First-principles data

Calculations on Fe$_{2}$Co$_{3}$RuGe$_{2}$ (space group P$\bar{4}$m2, No. 115) with DFT-r2SCAN yield a net moment of 1.4 μB per atom. With DFT-HSE06, we obtain for LiLaO (space group P4/nmm, No. 129) a theoretical band gap of 0.0 eV. Calculations on Ba$_{3}$Pb$_{3}$V$_{4}$O$_{16}$ (space group P1, No. 1) with DFT-r2SCAN yield an energy of formation of -2.6 eV per atom. With DFT-HSE06, we obtain for Li$_{11}$Bi$_{2}$I$_{5}$ (space group R3m, No. 160) a theoretical band gap of 1.1 eV. Calculations on EuPO$_{3}$ (space group P2$_{1}$/c, No. 14) with DFT-r2SCAN yield a volume of 15 Å³ per atom. Calculations on RbPd$_{3}$As$_{2}$ (space group C2/m, No. 12) with DFT-r2SCAN yield a volume of 22 Å³ per atom. Measurements on Li2O (antifluorite, Fm-3m) find a cohesive energy of 279.5 kcal/mol, or 4.04 eV per atom. With AFQMC on cohesion (with the RPA's size correction), we obtain for Li2O (space group Pnma) a cohesive energy by AFQMC of 3.96 eV per atom and a share of the cohesive energy that comes from correlation of 36 %. With r²SCAN+rVV10, we obtain for argentic fluoride (space group Cmce, No. 64) a largest altermagnetic splitting of 0.18 eV, a mean altermagnetic splitting of 0.041 eV and a lead of the best altermagnetic order over the best other of 0.0 meV per magnetic atom. With DFT-r2SCAN, we obtain for FeB-type YNi (space group Pnma, No. 62) a density of 6.10 g/cm³, an energy above competing phases of -27 meV/atom, a cohesive energy of 4.76 eV/atom and a states at Fermi level of 0.70 per eV per atom. With r²SCAN+U, we obtain for TlCoF$_{6}$ (space group I4/m, No. 87) a largest atomic moment of 3.12 μB, a magnetisation of 0.00 T and a lead of parallel spins over the best other order of -18 meV per magnetic atom. Calculations on calcium hydroxybromide (space group P3m1, No. 156) with rev-vdW-DF2 yield a theoretical band gap of 4.2 eV. With r²SCAN+rVV10, we obtain for PoI2 (space group C2/m) an energy of formation of -0.1 eV per atom. Experiment gives PbF2 (phase not stated) a formation enthalpy of -664 kJ/mol, or -2.294 eV/atom (298 K). With DFT-r2SCAN, we obtain for plumbous fluoride (space group P4/nmm, No. 129) an energy of formation of -2.5 eV per atom. Calculations on LaNi2Ge2 (space group I4/mmm) with r²SCAN+rVV10 yield a volume of 17 Å³ per atom. Calculations on Ba2LuAlO5 (space group P63/mmc) with DFT-HSE06 yield an energy of formation of -3.2 eV per atom. Calculations on ScMn$_{6}$Si$_{6}$ (space group P6/mmm, No. 191) with DFT-r2SCAN yield a density of 5.35 g/cm³, an energy above competing phases of 2 meV/atom, a cohesive energy of 4.38 eV/atom and a states at Fermi level of 0.21 per eV per atom. Experiment gives NaVO3 (C2/c) a formation enthalpy of -1147.7 kJ/mol (298 K). With DFT-r2SCAN, we obtain for β-sodium vanadium trioxide (space group Pnma, No. 62) an energy of formation of -2.5 eV per atom. Calculations on Ba$_{2}$NbTe$_{4}$ (space group P2$_{1}$/m, No. 11) with r²SCAN+rVV10 yield a net moment of 0.1 μB per atom. Experimentally, NaCuTe (P4/nmm) has a volume of 22.73 Å³/atom (diffraction). With HSEsol, we obtain for NaCuTe (space group Pnma, No. 62) a volume of 21 Å³ per atom. Calculations on ScUO$_{4}$ (space group Ibam, No. 72) with DFT-HSE06 yield a theoretical least direct gap of 3.11 eV. Calculations on NiZnSi (space group F$\bar{4}$3m, No. 216) with DFT-r2SCAN yield a net moment of 0.0 μB per atom. Calculations on Tl2LaF5 (space group P63/mmc) with DFT-PBE yield a net moment of 0.0 μB per atom. With r²SCAN+rVV10, we obtain for NaMnP (space group P4/nmm) a volume of 18 Å³ per atom. With r²SCAN+U fit to orders, Monte Carlo, we obtain for WMoF6 (space group P4/mmm) (transition: Néel) a Néel temperature by the fit to orders of 295 K.